DFT results

rev-vdW-DF2 run on Ge3Cl2Br4 (No. 164) finished: median energy of the optical transitions = 4.915 eV
PET-OMat-S (machine-learned potential) run on keatite (SiO2) (P43212), +1.2% shear strain between [001] and [110] finished: energy relative to the unstrained cell = 0.159 meV/atom, shear stress = 0.331 GPa
PET-MAD-S 1.6 (machine-learned potential) run on Sr2PtAg (R3m) finished: energy of formation = -0.50 eV per atom
DFT-HSE06 run on Heusler MnCo2Si (Fm-3m) (remark: doubtful: it includes the strain energy of another functional's geometry) finished: energy of formation = -0.41 eV per atom [lab value: formation enthalpy = -169.6 kJ/mol (powder, 298 K, high-temperature direct synthesis calorimetry)]
DFT-PBEsol run on atokite (Pd3Sn) finished: longitudinal speed of sound in a polycrystal = 4.822 km/s, transverse speed of sound in a polycrystal = 2.415 km/s, elastic Debye temperature = 322.1 K
HSE06+D3(BJ) run on CdV2S6 (No. 12) finished: calculated band gap = 0.00 eV
HLE17 run on VAu2 (No. 63), +3.6% isotropic strain within the (010) plane finished: net moment = 0.00 μB per atom
DFT-PBEsol run on LiAcFeH6 (No. 156), -1.5% [0001] uniaxial strain finished: volume = 9.5 Å³ per atom
DFT-r2SCAN run on Fe2Pd2Ni5 (No. 12), +1.5% isotropic strain within the (010) plane finished: volume = 12.0 Å³ per atom
DFT-PBEsol run on RuNiSi (No. 129), in the PtNiSi lattice finished: elastic constant C13 = 156.3 GPa, elastic constant C33 = 348.2 GPa, elastic constant C44 = 78.42 GPa, largest spin moment on one atom = 0.622 μB, Poisson's ratio (Hill average) = 0.398
sX-LDA run on Sc2Se2S (No. 160) finished: mean electron mass = 0.61 electron masses
r2SCAN+rVV10 run on C10H7F2N3O (P-1) finished: volume = 9.7 Å³ per atom [lab value: volume = 10.66 Å³/atom (294 K, diffraction)]